compound	space group	system	expt.	theory	remark	top optical phonon [cm-1]
GaPtZr	P6_3/mmc	-0.75% strain applied along the [11-20] axis	-	PBEsol	without LO-TO splitting	256
AlIn2PdPt2Ti3	Amm2	-	-	SevenNet-l3i5 (machine-learned potential)	without LO-TO splitting	322
AgPtW	P4/nmm	-1.2% isotropic strain within the (001) plane	-	PBEsol	without LO-TO splitting	221
LuBa2PO6	Fm-3m	(001) biaxial strain, ε∥ = +1.6%, ε⊥ = 0	-	r2SCAN	without LO-TO splitting	722
As3O4I	P4/mmm	-	-	PBEsol	without LO-TO splitting	523
ZnBaSi3	I-4m2	-	-	PET-MAD-S 1.6 (machine-learned potential)	without LO-TO splitting	302
Na2H2ClF3	Pm	+3% isotropic strain within the (001) plane	-	HSE06	without LO-TO splitting	2520
Fe2P2O7	C2/m	-	-	PBEsol	without LO-TO splitting	1124
TlOsOCl4	C2/m	-	-	r²SCAN+rVV10	without LO-TO splitting	781
GaInTe2	P3m1	-	-	rVV10	without LO-TO splitting	228
Cs2Na2SeIBr	I4mm	-	-	PBEsol	without LO-TO splitting	280
BiTeI	C2/m	-	BiTeI (trigonal layered ambient-pressure phase, P3m1): highest zone-centre phonon 150 cm⁻¹ (single crystal, polarised Raman spectroscopy)	rVV10	without LO-TO splitting	139